Calculated properties

| crystal | symmetry | theory | cell volume per atom [Å³ per atom] | experimental value |
|---|---|---|---|---|
| lanthanum silver zinc germanide (La2AgZn4Ge3) | P-4m2 | r²SCAN | 19.8 | - |
| potassium copper magnesium chloride (K2Cu2MgCl6) | C2/m | r²SCAN+rVV10 | 23.9 | - |
| Sc3ZrNi4 | R-3m | r²SCAN | 15.8 | - |
| C8H3F2MnO5 | P2_1/c | r²SCAN+rVV10 | 12.2 | - |
| Ba4FeRe2O12 | C2/m | r²SCAN+U | 13.9 | - |
| Sc4RuCu2Al | R-3m | r²SCAN | 17.5 | - |
| La2YMg5 intermetallic | I4/mmm | r²SCAN | 28.0 | - |
| α-CuNaPO4 | - | r²SCAN+U | 11.9 | CuNaPO4 (P21/c): volume 10.92 Å³/atom (297 K, diffraction) |